First-principles data

compound; symmetry; lab value; theory; volume [Å³/atom]
BaSrMgS2Br2; Cmcm; -; DFT-PBEsol; 27.3
RbHgBr₃; No. 12; -; DFT-HSE06; 39.3
YTlSeTe; P-6m2; -; DFT-PBEsol; 30.3
ZnGa₂Se₃Te; No. 5; -; DFT (LDA); 24.7
AgInSeTe; Cc; -; DFT-HSE06; 31.1
Ca₂Ru₄B₂SnSi₃; No. 107; -; DFT (LDA); 15.2
BaAg₂Sb₂; No. 129; -; DFT-r2SCAN; 27.3
K₂PtI₃Br; No. 38; -; DFT-PBEsol; 38.8
NbIr3; Pm-3m; volume 14.75 Å³/atom (diffraction); DFT-PBEsol; 14.6
BaIrSbO6; P312; -; DFT-PBEsol; 15.5
SnLaBiPbO₆; No. 146; -; MACE-MPA-0+D3(BJ) (machine-learned potential); 16.0
InAu₂SbBi₂; No. 160; -; PET-OMat-S (machine-learned potential); 27.8
CdHg2SSe2; Cmc21; -; DFT-HSE06; 28.1
MoNiAs; P-62m; -; PET-OMat-S (machine-learned potential); 13.7
YZrGe; No. 139; -; DFT-r2SCAN; 22.9
YNi₄Sb₂; No. 136; -; PET-OMat-S (machine-learned potential); 16.3